Calculated properties

When CuRh2O4 (space group Fd-3m) (+1% biaxial strain in the (001) plane) is calculated with revPBE (remark: doubtful), the density of states within about 0.4 eV of the Fermi level is 0.665 states/eV per atom. We ran DFT-r2SCAN on Ta3WS7Se (space group P3m1) (remark: doubtful) and found that its density of states within about 0.4 eV of the Fermi level is 0.457 states/eV per atom. We ran revPBE on TaZrSi2O8 (space group Amm2, no. 38) (at 1.5 GPa) (remark: doubtful) and found that its density of states within about 0.4 eV of the Fermi level is 0.288 states/eV per atom. We ran DFT-r2SCAN on Zr3Al3C5 (space group P63/mmc, no. 194) (+3% uniaxial strain along [0001]) and found that its density of states within about 0.4 eV of the Fermi level is 0.087 states/eV per atom, its energy relative to the unstrained cell is 11.39 meV/atom and its uniaxial stress, positive in tension is 9.777 GPa. When RuPtIr2Si8 (space group P2/m) (at 2.5 GPa) is calculated with RPBE, the density of states within about 0.4 eV of the Fermi level is 0.355 states/eV per atom. When NiO (space group P4/nmm) is calculated with vdW-DF2, the density of states within about 0.4 eV of the Fermi level is 1.031 states/eV per atom and the highest zone-centre vibration of the computed cell is 558.9 cm⁻¹. We ran DFT-PBEsol on L12 MnPt3 (spins ferromagnetic) and found that its density of states within about 0.4 eV of the Fermi level is 0.824 states/eV per atom, its spin polarisation near the Fermi level is 36.57 % and its largest spin moment on one atom is 3.595 μB. In the lab, MnPt3 (Pm-3m) shows an ordered moment of 3.6 μB (for Mn, 77 K, neutron diffraction with magnetization). We ran revPBE on tungsten monocarbide (WC) (space group P63mc, no. 186) and found that its density of states within about 0.4 eV of the Fermi level is 0.525 states/eV per atom.